{"formula": "YOs₃B₂", "sg": "P6/mmm", "xc": "r2SCAN", "lattice constant a [Å]": 5.524, "lattice constant c [Å]": 3.024}
{"formula": "La2Pd4Ge3As", "sg": "P4mm", "case": "neutral As-on-Ge antisite (site 3 of 3), 30-atom cell", "xc": "rVV10", "density of states within about 0.4 eV of the Fermi level [states/eV per atom]": 0.511}
{"formula": "wurtzite-derived Zn₂PN₃", "case": "selenium replacing phosphorus, 1 in 6", "xc": "PBEsol", "net spin moment of the cell [μB]": 1, "largest spin moment on one atom [μB]": 0.319}
{"formula": "BaRh2Zn", "sg": "R3m", "case": "(11-20) surface, 6.6 Å film", "xc": "r2SCAN", "work function [eV]": 3.11}
{"formula": "LaPtGe3", "sg": "P2/m", "xc": "OFR2", "remark": "doubtful", "density of states within about 0.2 eV of the Fermi level [states/eV per atom]": 0.339}
{"formula": "Zn4Sn3SiP8", "sg": "C2", "xc": "PET-OMAD-S (machine-learned potential)", "shear modulus (Hill average) [GPa]": 39.25, "Young's modulus (Hill average) [GPa]": 100.0, "highest zone-centre vibration of the computed cell [cm⁻¹]": 430.1, "energy of mixing from ZnSnP2 and ZnSiP2 in the I-42d structure [meV/atom]": 12.56, "Poisson's ratio (Hill average)": 0.274, "longitudinal speed of sound in a polycrystal [km/s]": 5.389}
{"formula": "RhPtGe", "sg": "F-43m", "case": "neutral Rh-on-Ge antisite, 24-atom cell, from the pure elements", "xc": "r²SCAN+rVV10+SOC", "defect formation energy [eV]": 3.68}
{"formula": "Zn₂TiO₄", "sg": "Fd-3m", "xc": "r²SCAN+rVV10", "theoretical widest gap near the Fermi level [eV]": 3.815, "theoretical gap between filled and empty levels [eV]": 3.815, "lab value": "optical gap = 3.44 eV (cubic inverse spinel, direct Tauc plot, phase assigned within multiphase powder, diffuse reflectance Tauc plot)"}
{"formula": "Na₂LaBiTe₄", "sg": "P2/m", "case": "zirconium replacing lanthanum, 1 in 4", "xc": "DD-r²SCANH", "theoretical widest gap near the Fermi level [eV]": 1.256, "theoretical gap between filled and empty levels [eV]": 0.685, "net spin moment of the cell [μB]": 1, "largest spin moment on one atom [μB]": 0.717}
{"formula": "L10 CoPt", "sg": "P4/mmm", "xc": "PBEsol+DMFT", "largest lasting moment of a d shell in the paramagnet [μB]": 1.414, "largest instantaneous moment of a d shell [μB]": 1.851}
{"formula": "Ba₃Sc₂Cu₂O₅S₂", "sg": "I4/mmm", "case": "cadmium replacing copper, 1 in 4", "xc": "r²SCAN+D3(BJ)", "theoretical widest gap near the Fermi level [eV]": 1.528, "theoretical gap between filled and empty levels [eV]": 0.038, "lab value": "undoped Ba3Sc2Cu2O5S2 (I4/mmm): band gap = 3.27 eV (powder, diffuse reflectance)"}
{"formula": "PbMgAsO4F", "sg": "C2/c", "xc": "mBJ", "hole mass (harmonic mean over directions) [m_e]": 2.241}
{"formula": "AgIn3Sb2Te2", "sg": "P-4m2", "case": "Cd substituting for In (next to 2 Sb and 2 Te), 1 in 12", "xc": "r2SCAN", "lattice constant a [Å]": 4.589, "lattice constant c [Å]": 13.13, "mean distance from the doped site to its 4 nearest neighbours [Å]": 2.821, "change in volume per atom [%]": -0.399}
{"formula": "Zr₄AlC₃", "sg": "P6₃/mmc", "case": "neutral vacancy on the carbon sublattice (site 2 of 2), 48-atom cell", "xc": "r2SCAN", "mean outward shift of the defect site's first shell of neighbours [Å]": 0.084, "largest shift of a host atom [Å]": 0.090}
{"formula": "ZrPtIn", "sg": "F-43m", "xc": "PET-OMat-S (machine-learned potential)", "remark": "without LO-TO splitting", "top optical phonon [cm-1]": 165}
{"formula": "(100) BaAuAgGe₂ surface", "sg": "I-4m2", "case": "6.9 Å film", "xc": "HSE06", "work function [eV]": 3.66}
{"formula": "(110) orthorhombic NiGe surface", "sg": "Pnma", "case": "5.8 Å film", "xc": "r2SCAN", "density of states within about 0.2 eV of the Fermi level [states/eV per atom]": 0.524}
{"formula": "WMoSi2", "sg": "P4mm", "case": "neutral Mo vacancy, 32-atom cell", "xc": "r2SCAN", "mean outward shift of the defect site's first shell of neighbours [Å]": -0.036, "largest shift of a host atom [Å]": 0.123}
{"formula": "CuGaOS", "sg": "P21/c", "case": "(001) surface, 5.9 Å film", "xc": "PBEsol", "surface energy [J/m2]": 0.65}
{"formula": "YMnGe", "case": "(001) thin film, about 14 Å thick (on the ordered crystal's own axes), with Mg for the outermost Y", "xc": "HISS", "density of states within about 0.2 eV of the Fermi level [states/eV per atom]": 0.228, "spin polarisation near the Fermi level [%]": -47.90, "largest spin moment on one atom [μB]": 4.051}
{"formula": "K2SiF2Br2Cl2", "sg": "Fmmm", "xc": "MVS", "remark": "doubtful", "hole mass (harmonic mean over directions) [m_e]": 1.426}
{"formula": "(100) Ge₃Si surface", "sg": "P2₁/m", "case": "13.7 Å film, hydrogen-capped", "xc": "HSE06", "distance between the film's outermost nuclei other than H [Å]": 12.48, "shortest distance between two atoms other than H [Å]": 2.389}
{"formula": "Fr₄ClBr₃", "sg": "Pm-3m", "case": "neutral interstitial bromine, 32-atom cell", "xc": "PBEsol", "net spin moment of the cell [μB]": 1, "largest spin moment on one atom [μB]": 0.427}
{"formula": "Nb₄InC₂Bi", "sg": "P-6m2", "xc": "MACE-MPA-0 (machine-learned potential)", "lowest optical phonon at the zone centre (negative if imaginary) [cm⁻¹]": 41.07}